Computed values

compound, symmetry, case, method, remark, result, experiment
zinc-blende SiGe, -, -, PET-OMat-S (machine-learned potential), -, isotropic shear modulus μ (Hill approximation) 53.15 GPa; VRH Young's modulus 128.1 GPa; C11 124.9 GPa; C12 46.11 GPa; C44 64.96 GPa; Poisson's ratio from the Hill-averaged bulk and shear moduli 0.205, -
AlCo2Ti, "P4/mmm, no. 123", "(110) surface plane, film thickness 8.3 Å", LDA, -, WF 4.7 eV, -
β-GaN, -, "(110) surface plane, film thickness 6.4 Å", GGA-PBEsol, -, conduction band minimum below the vacuum level 4.2 eV, GaN (P63mc): electron affinity 4.1 eV (n-type)
AlInAg2Se4, "I-4, no. 82", -, GGA-PBEsol, -, unit-cell edge length a 5.989 Å; unit-cell parameter c 11.45 Å, -
CuBiTeSe, Pmc21, "(010) surface, 13.1 Å film", PBE+D3, -, ionization energy 4.6 eV, -
Nb2ZrC3, "Immm, no. 71", -, GGA-PBE, -, average nearest-neighbor distance around Nb (CN = 6) 2.266 Å, -
CuCo, "P-3m1, no. 164", -, SevenNet-l3i5 (machine-learned potential), -, bulk elastic modulus 201 GPa, -
Pt3V, "Pm-3m, no. 221", -, PET-OMat-S (machine-learned potential), -, average volume per atom 15 Å³ per atom, volume 14.49 Å³/atom (diffraction)
altaite (PbTe), -, -, GGA-PBE, -, calculated widest band gap in the vicinity of the Fermi level 0.704 eV; calculated E_LUMO − E_HOMO 0.704 eV, band gap 0.3 eV (rock-salt)
Ru5Nb2Ti3, "P2/m, no. 10", -, rSCAN, -, density of electronic states g(E) within roughly 0.4 eV on either side of the Fermi level 0.764 states/eV per atom, -
CoTiSi, "P-62m, no. 189", -, GGA-PBEsol, -, unit-cell edge length a 5.954 Å; unit-cell parameter c 3.682 Å; theoretical density 5.943 g/cm³; mean nearest-neighbour (NN) spacing 2.390 Å; minimum interatomic distance 2.305 Å, -
BiSbSeTe2, "Cm, no. 8", -, LAK, doubtful: it includes the strain energy of another functional's geometry, ΔHf -0.2 eV atom⁻¹, -
Co4Ti4SbAs3, "P-43m, no. 215", -, r²SCAN, -, unit-cell edge length a 5.643 Å, -
CdSbSe3, "C2/m, no. 12", -, PBE+D3(BJ), -, unit-cell edge length a 6.766 Å; length of lattice vector b 11.73 Å; unit-cell parameter c 7.219 Å; theoretical density 5.753 g/cm³; mean nearest-neighbour (NN) spacing 2.575 Å; interaxial angle β in the conventional cell 108.4 deg, -
M'-TaYO4, "P2/c, no. 13", "neutral interstitial H atom, supercell of 24 atoms", GGA-PBEsol, -, largest displacement of a host atom 0.189 Å, -
cubic BaF2, -, -, LDA, -, calculated widest band gap in the vicinity of the Fermi level 6.479 eV; calculated E_LUMO − E_HOMO 6.479 eV, band gap 10.5 eV